{"compound": "Al₂Cu", "space_group": "P3̄m1, trigonal", "method": "GGA-PBEsol", "remark": "without LO-TO splitting", "highest zone-center phonon frequency [cm⁻¹]": 347}
{"compound": "Zn2SnSiO6", "space_group": "R3", "method": "MACE-MPA-0 (machine-learned potential)", "remark": "without LO-TO splitting", "highest zone-center phonon frequency [cm⁻¹]": 659}
{"compound": "hexagonal-diamond Ge", "space_group": "P63/mmc", "method": "PET-MAD-S 1.6 (machine-learned potential)", "remark": "without LO-TO splitting", "highest zone-center phonon frequency [cm⁻¹]": 290, "experiment": "highest zone-centre phonon = 299 cm⁻¹ (4-layer polytype, powder, Raman)"}
{"compound": "Zr₂Cd", "space_group": "I4/mmm, tetragonal", "method": "PET-OMAD-S (machine-learned potential)", "remark": "without LO-TO splitting", "highest zone-center phonon frequency [cm⁻¹]": 167}
{"compound": "zinc-blende AlAs", "space_group": "F-43m", "system": "-0.75% uniaxial strain along [111]", "method": "GFN1-xTB (tight binding)", "remark": "without LO-TO splitting", "highest zone-center phonon frequency [cm⁻¹]": 342, "experiment": "unstrained AlAs (zinc blende, F-43m): highest zone-centre phonon = 363 cm⁻¹ (Raman)"}
{"compound": "Si₂GeSn", "space_group": "Pmm2, orthorhombic", "system": "+4.5% [100]/[001] shear strain", "method": "GGA-PBEsol", "remark": "without LO-TO splitting", "highest zone-center phonon frequency [cm⁻¹]": 449}
{"compound": "Pb₂SeS", "space_group": "P4̄m2, tetragonal", "method": "GGA-PBEsol", "remark": "without LO-TO splitting", "highest zone-center phonon frequency [cm⁻¹]": 197}
{"compound": "TiSi₂", "space_group": "Fm3̄m, cubic", "method": "SevenNet-l3i5 (machine-learned potential)", "remark": "without LO-TO splitting", "highest zone-center phonon frequency [cm⁻¹]": 314}
{"compound": "In₂PSb", "space_group": "P4̄m2, tetragonal", "system": "in the unit cell of In₂PAs", "method": "DFT-LDA", "remark": "without LO-TO splitting", "highest zone-center phonon frequency [cm⁻¹]": 336}
{"compound": "Mg₅SeTe₄", "space_group": "R3m, rhombohedral", "method": "MACE-MPA-0 (machine-learned potential)", "remark": "without LO-TO splitting", "highest zone-center phonon frequency [cm⁻¹]": 276}
{"compound": "cubic Li₃Bi", "system": "(001) biaxial strain, ε = +2.4%", "method": "r2SCAN meta-GGA", "remark": "without LO-TO splitting", "highest zone-center phonon frequency [cm⁻¹]": 320}
{"compound": "Ca2NF", "space_group": "P-3m1", "method": "GGA-PBE", "remark": "without LO-TO splitting", "highest zone-center phonon frequency [cm⁻¹]": 503}
{"compound": "RuTa₃O₈", "space_group": "Cmmm, orthorhombic", "method": "PET-OMat-S (machine-learned potential)", "remark": "without LO-TO splitting", "highest zone-center phonon frequency [cm⁻¹]": 744}
{"compound": "MoAl₂", "space_group": "P4/mmm, tetragonal", "method": "r2SCAN meta-GGA", "remark": "without LO-TO splitting", "highest zone-center phonon frequency [cm⁻¹]": 380}
{"compound": "CoCuAl", "space_group": "P3m1", "method": "EAM (force field)", "remark": "doubtful: it relaxed to a cell whose proportions differ from the given one's by over 8%; without LO-TO splitting", "highest zone-center phonon frequency [cm⁻¹]": 262}
{"compound": "GaS", "system": "2D form", "method": "WC", "remark": "without LO-TO splitting", "highest zone-center phonon frequency [cm⁻¹]": 365}